Computed values

We ran RPBE+D3(BJ) on SnSi3C4 in No. 156 (+2.25% (0001) biaxial strain) and found that its calculated min. direct gap is 2.764 eV.
We ran PBE0 on AlBN2 in No. 25 (P = 6 GPa) (remark: doubtful: the step to a band edge, which was taken from another method's bands, may not hold here) and found that its calculated min. direct gap is 4.919 eV.
When unstrained Al2SiO5 (Pnma) is measured, the band gap is 9.1 eV (single crystal, XPS valence edge plus core-level electron energy loss onset). We ran PBEsol on sillimanite (Al2SiO5) in Pnma (+1.5% biaxial strain in the (100) plane) and found that its calculated min. direct gap is 4.981 eV.
When HfZr3O8 in No. 115 (+3% (001) biaxial strain) is calculated with BLYP, the calculated min. direct gap is 3.598 eV.
We ran r2SCANh on Ti2Pt2AlP in No. 160 and found that its calculated min. direct gap is 1.419 eV.
We ran HSE06@PBE on NaLiNb2O6 in No. 146 and found that its calculated min. direct gap is 5.097 eV.
In the lab, Cd0.6Mg0.4Te (alloy, F-43m) shows a band gap of 2.35 eV (film, 5 K). We ran revTPSS on Mg2Cd3Te5 in No. 160 (uniaxial strain ε = +1% along [0001]) and found that its calculated min. direct gap is 1.340 eV.
Measurements on GaP0.5As0.5 (alloy, F-43m) find a smallest direct gap of 2.04 eV (polycrystal, 1e+17 carriers per cm³, 300 K, electroreflectance). When Ga2PAs in No. 115 (+1% (100) biaxial strain) is calculated with GW (G₀W₀@PBE), the calculated min. direct gap is 1.714 eV.